First-principles data

According to PBE, ScIn2GaN4 [No. 156] (at 10 GPa) (remark: doubtful) has a static dielectric constant κ of 12.2.
According to r2SCAN, 4H-zinc sulphide (initial structure: P63mc) has a static dielectric constant κ of 8.5. Measurements on ZnS (F-43m) find a static permittivity of 8.9 (300 K, oscillator fit to infrared reflectivity).
At the r2SCAN level, β-Zr2N2S (-3% uniaxial deformation along [1-100]) shows a static dielectric constant κ of 21.8.
According to PBE, polar orthorhombic zirconium dioxide has a static dielectric constant κ of 28.7. In experiments on ZrO2 (phase not stated), the static permittivity is 25 (approximate value).
According to PBE, zinc-blende GaN [F-43m] (+1.5% biaxial strain in the (001) plane) has a static dielectric constant κ of 11.3. Experiment gives unstrained GaN (zincblende, F-43m) a static permittivity of 9.4 (300 K).
According to PBE, α-cesium chloride [No. 221] (+1.5% (001) biaxial strain) has a static dielectric constant κ of 11.2. In experiments on unstrained CsCl (Pm-3m), the static permittivity is 7.2 (infrared reflectivity oscillator fit).
According to PBE+D3(BJ), SnSSe [No. 10] (+3% uniaxial deformation along [001]) (remark: doubtful) has a static dielectric constant κ of 19.6.
At the PBEsol level, β-silicon nitride shows a static dielectric constant κ of 8.2. In the lab, Si3N4 (P63/m) shows a static permittivity of 7.9 (ceramic, hot-pressed, at 10 GHz).
At the r2SCAN level, Sc3GaAlN5 [Cm] shows a static dielectric constant κ of 62.4.
According to PBEsol, SnSi5C6 [No. 156] has a static dielectric constant κ of 11.1.
According to PBEsol, InAl2P3 [No. 156] (-3.6% biaxial strain in (0001), no Poisson relaxation) has a static dielectric constant κ of 11.0.
According to PBE, YGaAl2N4 [P3m1] (-2% uniaxial strain along [0001]) has a static dielectric constant κ of 11.4.
According to PBEsol, Ga5AlP6 [C222] (+2.4% biaxial strain in the (001) plane) (remark: doubtful) has a static dielectric constant κ of 12.7.
According to PBEsol, SrBi2O6 [P-31m] (+3% uniaxial strain along [0001]) has a static dielectric constant κ of 11.8.
According to PBE, rhombohedral BTO (ε = -1.5% along [0001], all other strain components zero) (remark: doubtful) has a static dielectric constant κ of 37.8. Experiment gives unstrained BaTiO3 (trigonal, R3m) a static permittivity of 500 (173 to 203 K, approximate, below 1e8 Hz).
At the PBEsol level, beta-Ge3N4 [P63/m] shows a static dielectric constant κ of 10.1. Experimentally, Ge3N4 (amorphous) has a static permittivity of 8 (film, vapor deposited, average over growth temperatures).